tetragonal Ta2MoPd9 (space group P4/mmm, No. 123), +3.6% biaxial strain in the (001) plane
functional: MACE-MPA-0 (machine-learned potential)
volume: 16.1 Å³ per atom

hexagonal Zr6FeBi2 (space group P-62m, No. 189)
functional: DFT-HSE06
volume: 21.8 Å³ per atom

monoclinic Cu2CaSiS3Se (space group Cm, No. 8)
functional: DFT-r2SCAN
volume: 20.4 Å³ per atom

monoclinic HgMnSSe (space group Cm, No. 8)
functional: DFT-r2SCAN
volume: 25.7 Å³ per atom

monoclinic Rb2Na3Br5 (space group C2/m, No. 12)
functional: DFT-r2SCAN
volume: 32.5 Å³ per atom

C14 Laves phase TaCo2, -0.5% biaxial strain in the (0001) plane
functional: EAM (force field)
volume: 12.9 Å³ per atom
experiment: unstrained TaCo2 (Fd-3m): volume = 12.59 Å³/atom (diffraction)

rhombohedral MgGeO3 (space group R3, No. 146), -3.6% biaxial strain in the (0001) plane
functional: DFT-PBEsol
volume: 9.1 Å³ per atom
experiment: unstrained MgGeO3 (C2/c): volume = 10.88 Å³/atom (293 K, diffraction)

monoclinic La2Ni4Sb2CN (space group C2/m, No. 12), +0.75% uniaxial strain along [010]
functional: PET-OMAD-S (machine-learned potential)
volume: 16.3 Å³ per atom

N (space group Immm), at 1.5 GPa
functional: vdW-DF-cx
volume: 17.4 Å³ per atom

Mn2FeSi (space group F-43m)
functional: DFT-PBEsol
remark: doubtful
volume: 10.7 Å³ per atom

monoclinic Ca4SbBr5 (space group C2/m, No. 12), -1.5% uniaxial strain along [010]
functional: DFT-r2SCAN
volume: 33.3 Å³ per atom

β-TeO2 (space group Pbca, No. 61), at 2 GPa
functional: rev-vdW-DF2
volume: 14.5 Å³ per atom
experiment: TeO2 (Pbca) at ambient pressure: volume = 15.36 Å³/atom (diffraction)

Zr2Ru6C (space group Fm-3m)
functional: DFT (LDA)
volume: 13.6 Å³ per atom

hexagonal RbLiCrO4 (space group P63, No. 173)
functional: TPSS
volume: 17.1 Å³ per atom
experiment: volume = 16.89 Å³/atom (diffraction)

rhombohedral Pd6S (space group R-3m, No. 166)
functional: DFT-PBEsol
volume: 14.5 Å³ per atom

tetragonal Mn2GeIn (space group P4/mmm, No. 123)
functional: DFT (LDA)
volume: 13.6 Å³ per atom

tetragonal NbAu (space group P4/mmm, No. 123), +1% biaxial strain in the (001) plane
functional: optB88-vdW
volume: 17.8 Å³ per atom

MgZnGa (space group P63/mmc)
functional: PET-OMat-S (machine-learned potential)
volume: 18.1 Å³ per atom

tetragonal Ti2NiCd5 (space group I4/mmm, No. 139)
functional: DFT-r2SCAN
volume: 17.9 Å³ per atom

Ta2Pt3S4Se6 (space group P3m1)
functional: rev-vdW-DF2
volume: 21.0 Å³ per atom

monoclinic Ga4Al3As7 (space group C2, No. 5), C2 order with 62% unlike pairs
functional: DFT (LDA)
volume: 22.5 Å³ per atom

tetragonal Pt5Pd2Zn (space group I4/mmm, No. 139), +1.2% biaxial strain in the (100) plane
functional: DFT-r2SCAN
volume: 15.1 Å³ per atom

BaRuO3 (space group P21/m)
functional: HSEsol
volume: 13.4 Å³ per atom
experiment: BaRuO3 (R-3m): volume = 13.78 Å³/atom (diffraction)

monoclinic OsS2Br12 (space group C2/m, No. 12)
functional: r²SCAN+rVV10
volume: 31.0 Å³ per atom